MgPb (space group C2/m) was studied in PET-OMat-S (machine-learned potential), where its volume equals 26.8 Å³ per atom.
When ZrOS (P213) is measured, the volume is 15.40 Å³/atom (diffraction). zirconium oxysulfide (space group #198) was studied in LDA, where its volume equals 14.9 Å³ per atom.
Within PET-OMAD-S (machine-learned potential), C1 N1 Nb1 Ti1 (space group #119) is found to have a volume of 10.3 Å³ per atom.
In experiments on MgCrO4 (Cmcm), the volume is 11.78 Å³/atom (diffraction). MgCrO4 (space group I41/amd) was studied in r²SCAN, where its volume equals 11.3 Å³ per atom.